Crystal, Space group, System, Theory, Remark, Result, observed
full-Heusler MnNi₂Sn, -, -, PBE0, -, net magnetization 1.1 Bohr magnetons per atom, saturation moment per atom = 1.012 μB (saturation magnetisation)
rock salt strontium oxide, "Fm3̄m, cubic", -, vdW-DF2, -, unit-cell edge length a 5.267 angstrom, "a = 5.161 Å (298 K, diffraction)"
InNaTe₂, "I4/mcm, tetragonal", on the r2SCAN+rVV10 structure, B3LYP, -, theoretical lowest direct bandgap 1.84 eV, -
Heusler InNi₂Ti, -, -, BLYP, -, formation enthalpy -0.3 eV atom⁻¹, formation enthalpy = -114 kJ/mol (by high-temperature direct reaction calorimetry)
AuITe, "P2₁/c, monoclinic", -, SCAN, -, cell volume per atom 34 Å³/atom, volume = 32.36 Å³/atom (diffraction)
kagome metal Bi₅CsTi₃, -, -, vdW-DF3-opt2, -, net magnetization 0.0 Bohr magnetons per atom, -
orthorhombic zinc monoarsenide, -, on the r2SCAN structure, DD-r²SCANH with spin-orbit coupling, -, theoretical Eg 0.9 eV, band gap = 0.9 eV (diffuse reflectance)
AlZr₃, "Pm3̄m, cubic", -, rev-vdW-DF2, -, second-order elastic constant C33 152 GPa; second-order elastic constant C44 76.3 GPa; second-order elastic constant C66 76.3 GPa, -
O'3-sodium nickel oxide, -, -, PBE, -, unit-cell edge length a 5.479 angstrom; unit-cell edge length b 2.857 angstrom; lattice parameter c 5.621 angstrom; lattice angle β 111.37 degrees, "a = 5.321, b = 2.844, c = 5.582 Å (powder diffraction, on the paper's own axes)"
manganese bromide, "P3̄m1, trigonal", -, HSE06+D3, D3 may have made this false, theoretical Eg 4.6 eV, "MnBr2 (P-3m1): band gap = 5.1 eV (film, 2 layers, 1.7 K, scanning tunnelling spectroscopy)"
Cs₂Ge₃Te₈Zn, "P2₁2₁2₁, orthorhombic", -, "HSE06, corrected for spin-orbit coupling", -, theoretical Eg 1.2 eV, band gap = 1.07 eV (orthorhombic)
MnP-type nickel monosilicide, "Pnma, orthorhombic", -, OFR2, -, second-order elastic constant C33 253 GPa; second-order elastic constant C44 116 GPa; second-order elastic constant C66 137 GPa, -
calcite-type cobalt carbonate, -, -, rev-vdW-DF2, -, rigidity modulus μ of the isotropic aggregate 55.9 GPa; E_iso 146 GPa; orientation-averaged Poisson's ratio 0.308; second-order elastic constant C11 244 GPa; second-order elastic constant C12 112 GPa; second-order elastic constant C13 80.6 GPa, -
dimorphite (tetraarsenic trisulfide), -, -, rev-vdW-DF2, -, rigidity modulus μ of the isotropic aggregate 5.53 GPa; E_iso 14.0 GPa; orientation-averaged Poisson's ratio 0.269; second-order elastic constant C11 17.6 GPa; second-order elastic constant C12 7.6 GPa; second-order elastic constant C13 6.7 GPa, -
K2Si2O5, Cc, -, revPBE, it relaxed far from the starting structure, unit-cell edge length a 17.059 angstrom; unit-cell edge length b 11.566 angstrom; lattice parameter c 10.261 angstrom; lattice angle β 116.67 degrees, -
C15 yttrium dialuminide, -, -, LAK, -, unit-cell edge length a 7.892 angstrom, a = 7.863 Å (powder XRD)
antimony trifluoride, "Ama2, orthorhombic", -, r²SCAN+rVV10, -, cohesive energy per atom 3.87 eV atom⁻¹, cohesive energy = 3.66 eV per atom (heats of formation)
scheelite yttrium lithium fluoride, -, -, r²SCAN+D4, the highest polar mode's, frequency of the q = 0 transverse optical mode 458 cm⁻¹, -
BFe₁₄Y₂, "P4₂/mnm, tetragonal", -, HSE06, -, net magnetization 2.1 Bohr magnetons per atom, "saturation moment per atom = 1.85 μB (tetragonal, 4.2 K)"
Nb₄O₁₅Sr₅, "P3̄c1, trigonal", -, RPBE, -, theoretical Eg 2.9 eV, "band gap = 4.04 eV (powder, diffuse reflectance onset)"
GdIr₂, "Fd3̄m, cubic", -, HSE06, -, spin moment at the Gd site 7.13 μ_B, -
orthorhombic perovskite neodymium gallate, -, -, BLYP, -, formation enthalpy -2.6 eV atom⁻¹, -
B6O, R-3m, -, vdW-DF-cx, -, incompressibility 227 GPa, "bulk modulus = 243 GPa (polycrystal, 99% dense, pulse-echo ultrasound)"
Li2Pd3B, P4332, -, revPBE, -, cell volume per atom 13 Å³/atom, volume = 12.83 Å³/atom (diffraction)